formula; symmetry; system; theory; remark; result; measured
C2HgN2; I-42d, No. 122; at p = 1.5 GPa; optPBE-vdW; -; volume 19.2 Å³ per atom; C2HgN2 (I-42d) at ambient pressure: volume 20.64 Å³/atom (diffraction)
D03 LaMg3; -; -; vdW-DF; -; "near-Fermi-level density of states (DOS, window half-width ≈ 0.2 eV) 0.518 states/eV per atom; avg. Fermi velocity v_F 5.478 10⁵ m/s"; -
Sr3GeN3; R-3, No. 148; -; DFT (PBEsol); -; formation energy per atom -0.75 eV atom⁻¹; -
MoTi2Al; Fm-3m; on the lattice of MoMn2Al; DFT (r2SCAN); without LO-TO splitting; maximum zone-center phonon frequency (no LO-TO splitting) 388 1/cm; -
IrRu2; P-6m2, No. 187; -; DFT (r2SCAN); -; "density 15.90 g/cc; mean nearest-neighbour (NN) spacing 2.649 Å; cell parameter a 2.713 Å; lattice parameter c 12.92 Å; mean bond length between the Ir site and its 12 nearest neighbours 2.697 Å"; -
Zn3CdTe4; P-43m, No. 215; in the unit cell of PbZn3Te4; BLYP; -; theoretical band-gap energy 0.20 eV; -
indium oxide (In2O3); P6_3/mmc, No. 194; at p = 2 GPa; DFT (LDA); without LO-TO splitting; maximum zone-center phonon frequency (no LO-TO splitting) 632 1/cm; In2O3 (cubic bixbyite, Ia-3) at ambient pressure: highest zone-centre phonon 628 cm⁻¹ (powder, 300 K, Raman scattering)
SnZnCs2Te4; I-42m, No. 121; -; PET-OMat-S (machine-learned potential); -; formation energy per atom -0.67 eV atom⁻¹; -